Calculated properties

Na13Nb4O17 in P-1; r²SCAN; volume 12 Å³ per atom
KSc5Ir4Au2 in P4/mmm; PBEsol; volume 18 Å³ per atom
Mg11Ni24SnO36 in Cmmm; r2SCAN+U; volume 9 Å³ per atom
FeAs3 in P-1; r²SCAN; volume 18 Å³ per atom
sodium molybdate in Fd-3m; r2SCAN+U+rVV10; volume 13 Å³ per atom [observed: volume 13.50 Å³/atom (298 K, diffraction)]
LiMg2Al2NbSi2O12 in P2_1; r²SCAN; volume 11 Å³ per atom
BaCu2GeSe2S2 in P3_121; r²SCAN; volume 23 Å³ per atom
ZnMoTeO6 in P2_12_12; HSE06; volume 14 Å³ per atom [observed: volume 13.16 Å³/atom (293 K, diffraction)]
ZrSiSe in I4/mmm; r2SCAN+rVV10; volume 19 Å³ per atom [observed: ZrSiSe (P4/nmm): volume 18.30 Å³/atom (diffraction)]
La3TaO7 in Pnma; HSE06; volume 15 Å³ per atom
Rb8PtTe3 in Pm-3m; HSE06+D3; volume 45 Å³ per atom
HfZr4Ti2TcSe16 in C2/m; r2SCAN+rVV10; volume 24 Å³ per atom